DFT results

[r2SCAN+D3(BJ)] magnesium metagermanate (P4mm): volume = 11.1 Å³/atom [expt.: MgGeO3 (C2/c): volume 10.88 Å³/atom (293 K, diffraction)]
[DFT-PBEsol] PdNiAu₆ (I4/mmm), -1% equibiaxial strain in (001): volume = 15.8 Å³/atom
[PET-OMAD-S (machine-learned potential)] beryllium silicon nitride (P3m1): volume = 8.4 Å³/atom [expt.: BeSiN2 (Pna21): volume 8.36 Å³/atom (diffraction)]
[SevenNet-l3i5 (machine-learned potential)] B2 lead selenide: volume = 26.9 Å³/atom [expt.: PbSe (Fm-3m): volume 28.67 Å³/atom (298 K, diffraction)]
[DFT-PBEsol] LaLuSc₂Se₆ (P3m1), -3% strain applied along the [1-100] axis: volume = 24.8 Å³/atom
[MACE-MPA-0 (machine-learned potential)] ScSe4 (P4/mcc): volume = 26.1 Å³/atom
[DFT-r2SCAN] Ni5Al6 (Immm), -1% biaxial strain in the (001) plane: volume = 12.3 Å³/atom
[rigid-ion Morse (force field)] BaSr3O4 (Cmmm): volume = 17.9 Å³/atom
[DFT-HSE06] BaSrCa₄P₂Sb₂ (I4mm): volume = 36.8 Å³/atom
[SevenNet-l3i5 (machine-learned potential)] Tl₂TeO₂F₄ (I4/m): volume = 20.2 Å³/atom
[PET-OMAD-S (machine-learned potential)] La₂Ni₄Sb₂CN (C2/m), +0.75% strain applied along the [010] axis: volume = 16.3 Å³/atom
[optB88-vdW] strontium (Im-3m), +0.75% equibiaxial strain in (111): volume = 52.2 Å³/atom [expt.: unstrained Sr (Fm-3m): volume 56.32 Å³/atom (diffraction)]